With BEEF-vdW, we obtain for Sn4Si9C [Cm] (+1.6% uniaxial strain along [001]) a V/N of 22.4 Å3/atom. With PET-MAD-S 1.6 (machine-learned potential), we obtain for MgAg2SiS2Se2 [C2] a V/N of 23.3 Å3/atom. Calculations on Pd$_2$AuTl intermetallic [P4/mmm] with PBEsol yield a V/N of 16.9 Å3/atom. With PBEsol, we obtain for AgLi2PSe4 [I-42m] a V/N of 22.6 Å3/atom. With SevenNet-0 (machine-learned potential), we obtain for yttrium indium lead chloride (YInPbCl$_6$) [P312] a V/N of 34.8 Å3/atom. With r²SCAN, we obtain for barium lithium silicide (BaLiSi) [P6$_3$/mmc] (remark: doubtful: it relaxed to a cell whose proportions differ from the given one's by over 8%) a V/N of 29.3 Å3/atom. Calculations on molybdenum gallium carbide (Mo$_3$GaC$_2$) [P6$_3$/mmc] with PBEsol yield a V/N of 12.1 Å3/atom. With r²SCAN, we obtain for barium lanthanum palladium phosphide (BaLaPd$_2$P$_2$) [P-3m1] (biaxially strained by -3.6% in the (0001) plane) a V/N of 21.7 Å3/atom. Calculations on Nb$_4$Mo intermetallic [I4/m] with PBEsol yield a V/N of 17.0 Å3/atom. Calculations on AgCu2Al [Pm] (-1.2% uniaxial strain along [010]) with EAM (force field) yield a V/N of 14.6 Å3/atom. In the lab, C10H4F2O2S (Pnma) shows a volume of 11.22 Å³/atom (120 K, diffraction). Calculations on C10H4F2O2S [Pnma] with HSE06+D3 yield a V/N of 11.4 Å3/atom. With r²SCAN, we obtain for NiIr$_5$ intermetallic [Cmmm] a V/N of 13.8 Å3/atom. With MACE-MPA-0 (machine-learned potential), we obtain for strontium copper sulfide (SrCu$_2$S$_4$) [I4$_1$/a] a V/N of 21.7 Å3/atom. Calculations on Ti$_3$Fe$_2$Pt intermetallic [P4/mmm] with r²SCAN yield a V/N of 13.6 Å3/atom. With r²SCAN, we obtain for strontium yttrium molybdenum oxide (Sr$_3$Y$_2$MoO$_9$) [P-3m1] a V/N of 14.9 Å3/atom. Experiment gives CH7N7O4 (Pc) a volume of 9.59 Å³/atom (293 K, diffraction). Calculations on CH7N7O4 [Pc] with r2SCAN+D4 yield a V/N of 9.0 Å3/atom. Calculations on niobium molybdenum silicide (NbMoSi) [Pnma] (at a pressure of 10 GPa) with r²SCAN yield a V/N of 14.9 Å3/atom. With LDA, we obtain for CuHf intermetallic [Pm-3m] a V/N of 15.8 Å3/atom. In experiments on unstrained UIr3B2 (P6/mmm), the volume is 13.24 Å³/atom (diffraction). Calculations on uranium iridium boride (UIr$_3$B$_2$) [P6/mmm] ([0001] axis strained uniaxially by +0.5%) with OFR2 yield a V/N of 13.4 Å3/atom. With rVV10, we obtain for C$_8$H$_7$BrSe$_2$ [P-1] a V/N of 12.7 Å3/atom. In experiments on Au5Sn (R32), the volume is 17.88 Å³/atom (diffraction). With MS-PBEl, we obtain for zeta′-Au$_5$Sn a V/N of 17.9 Å3/atom. Calculations on MgGa$_2$SSe$_3$ [P1] ([001] axis strained uniaxially by +1%) with PBEsol+D3 yield a V/N of 23.5 Å3/atom. With MACE-MPA-0 (machine-learned potential), we obtain for HfPd$_2$In intermetallic [P4/mmm] a V/N of 18.5 Å3/atom. Calculations on Ga$_3$Al$_2$N$_4$Sb [Cm] with PBEsol yield a V/N of 13.3 Å3/atom.